Computed values

silver, external pressure of 3 GPa / DFT (PBEsol) / average DOS within approximately ±0.2 eV of the Fermi level: 0.260 states/eV per atom / average Fermi velocity: 14.23 10⁵ m/s / arithmetic mean of the Voigt and Reuss shear moduli: 40.02 GPa / polycrystalline Young's modulus (Hill): 109.4 GPa / elastic stiffness constant C11: 165.6 GPa / elastic stiffness constant C12: 123.6 GPa; vs experimental value: Ag (Fm-3m) at ambient pressure: shear modulus = 28 GPa (approximate), C11 = 124 GPa (single crystal, 300 K); Ag (fcc, Fm-3m) at ambient pressure: Young's modulus = 82.7 GPa, C12 = 89.7 GPa (single crystal, 298 K)
hexagonal close-packed rhenium, (0001) plane strained biaxially by +1.2% / revPBE / average DOS within approximately ±0.2 eV of the Fermi level: 0.847 states/eV per atom
L12 ZrIr3 (space group Pm-3m) / DFT-LDA / softest optical mode frequency at q = 0 (negative if unstable): 144.7 cm^-1
BeZnS2 (space group P-4m2) / PET-OMAD-S (machine-learned potential) / arithmetic mean of the Voigt and Reuss shear moduli: 45.90 GPa / polycrystalline Young's modulus (Hill): 116.5 GPa / elastic stiffness constant C11: 152.0 GPa / elastic stiffness constant C12: 33.21 GPa / elastic stiffness constant C13: 64.73 GPa / elastic stiffness constant C33: 128.2 GPa
B2 TiRu / r2SCAN meta-GGA / electron-phonon mass enhancement parameter λ: 0.130 / electronic mean free path ℓ at 300 K: 37.00 nm
ZrN (space group P63/mmc) / r2SCAN meta-GGA / softest optical mode frequency at q = 0 (negative if unstable): 174.4 cm^-1 / phonon resistivity ρph perpendicular to c at T = 300 K: 34.61 μΩ-cm / c-axis electron-phonon resistivity at 300 K: 9.378 μΩ-cm / electron-phonon mass enhancement parameter λ: 0.423 / electronic mean free path ℓ at 300 K: 8.091 nm; vs experimental value: ZrN (Fm-3m): electron–phonon coupling constant = 0.67; ZrN (cubic (A1), Fm-3m): resistivity = 13.6 μΩ cm; ZrN (fcc, Fm-3m): resistivity = 21 μΩ cm
L10 TiGa / MACE-MPA-0 (machine-learned potential) / volume per atom: 15.7 Å^3/atom
GaInN2 (space group P-4m2) / PET-OMAD-S (machine-learned potential) / elastic stiffness constant C44: 95.10 GPa / Hill-averaged Poisson ratio: 0.300 / empirically estimated Vickers hardness: 10.60 GPa / longitudinal wave speed cL in a polycrystal: 6.097 km s⁻¹ / aggregate shear-wave velocity VS: 3.259 km s⁻¹ / Debye temperature ΘD from the average sound velocity: 456.9 K
D022 vanadium trialuminide (space group I4/mmm), +1.5% strain applied along the [110] axis / r2SCAN+D3(BJ)-ATM / volume per atom: 14.4 Å^3/atom
NaAlSi (space group P4/nmm) / PET-OMAD-S (machine-learned potential) / bulk elastic modulus: 38 GPa
Ca2Pd2Cd (space group Immm) / DFT (PBEsol) / volume per atom: 22.1 Å^3/atom
rock-salt scandium antimonide / DFT (PBEsol) / elastic stiffness constant C44: 22.49 GPa / unscreened plasma energy averaged over polarisation directions: 3.069 eV / direction-averaged ρλ: 36.65 10⁻¹⁶ Ω m² / Hill-averaged Poisson ratio: 0.282 / longitudinal wave speed cL in a polycrystal: 4.636 km s⁻¹ / aggregate shear-wave velocity VS: 2.556 km s⁻¹
antifluorite Li2Te (space group Fm-3m) / GW (G0W0 from PBE) / calculated band gap: 3.62 eV
α-thallium / vdW-DF-C09 / softest optical mode frequency at q = 0 (negative if unstable): 32.32 cm^-1
rock-salt titanium carbide / r2SCAN meta-GGA / electron-phonon mass enhancement parameter λ: 0.207 / electronic mean free path ℓ at 300 K: 23.18 nm
CsCl-type RbBr (space group Pm-3m) / DFT (PBEsol) / volume per atom: 33.8 Å^3/atom; vs experimental value: RbBr (Fm-3m): volume = 40.65 Å³/atom (diffraction)
zinc silicon nitride (space group P3m1) / HSE06@PBE / calculated band gap: 2.25 eV
hexagonal close-packed lutetium / optB88-vdW / average DOS within approximately ±0.2 eV of the Fermi level: 1.684 states/eV per atom / average Fermi velocity: 3.058 10⁵ m/s
hexagonal diamond Sn (space group P63/mmc) / PET-OMat-S (machine-learned potential) / volume per atom: 36.8 Å^3/atom; vs experimental value: Sn (I41/amd): volume = 27.05 Å³/atom (diffraction)
TaZrC2 (space group P4/mmm) / DFT (PBEsol) / calculated band gap: 0.00 eV
rock-salt rubidium fluoride (space group Fm-3m), external pressure of 3 GPa / DFT (PBE) / volume per atom: 21.5 Å^3/atom; vs experimental value: RbF (Fm-3m) at ambient pressure: volume = 22.43 Å³/atom (diffraction)
c-boron phosphide / PET-OMAD-S (machine-learned potential) (remark: without LO-TO splitting) / top zone-centre optical mode: 791 cm^-1; vs experimental value: highest zone-centre phonon = 794 cm⁻¹ (zinc blende, 300 K, Raman scattering)
hexagonal hafnium diboride, external pressure of 2.5 GPa / r2SCAN meta-GGA / electrical resistivity at 300 K: 4.8 μΩ-cm; vs experimental value: HfB2 (P6/mmm) at ambient pressure: resistivity = 10 μΩ cm
NaCl-type calcium sulfide, +2% strain applied along the [001] axis / r2SCAN+rVV10 / mh* (harmonic average over directions): 0.521 m_e / strain energy per atom: 3.723 meV per atom / σ (uniaxial, tension positive): 2.450 GPa
antifluorite Li2S (space group Fm-3m), +3% shear strain between [110] and [001] / DFT (PBEsol) / average nearest-neighbor distance: 2.424 Å / shortest center-to-vertex distance in the Li coordination polyhedron: 2.424 Å / longest Li–neighbour distance in the first coordination sphere: 2.476 Å
SnOS (space group P213) / mBJ / electron band mass: 0.13 m_e
zinc-blende GaSb (space group F-43m), +2% uniaxial strain along [001] / r2SCAN+rVV10 / strain energy per atom: 2.160 meV per atom / σ (uniaxial, tension positive): 1.288 GPa
dicalcium nitride (space group R-3m) / revPBE (remark: without LO-TO splitting) / top zone-centre optical mode: 396 cm^-1
TiAl3 (space group P4/mmm) / r2SCAN meta-GGA / cell length a: 2.780 Å / cell length c: 8.356 Å / crystal density: 3.312 g cm⁻³ / average nearest-neighbor distance: 2.780 Å; vs experimental value: TiAl3 (I4/mmm): density = 3.3 g/cm³
gallium phosphide, external pressure of 0.5 GPa / r2SCAN meta-GGA / volume per atom: 20.4 Å^3/atom; vs experimental value: GaP (F-43m) at ambient pressure: volume = 20.24 Å³/atom (diffraction)
MgCu2-type ZrZn2, -3% strain applied along the [001] axis / PET-MAD-S 1.6 (machine-learned potential) / strain energy per atom: 8.659 meV per atom / σ (uniaxial, tension positive): -5.676 GPa
TiNb2Al (space group P4/mmm) / PET-OMAD-S (machine-learned potential) (remark: without LO-TO splitting) / top zone-centre optical mode: 295 cm^-1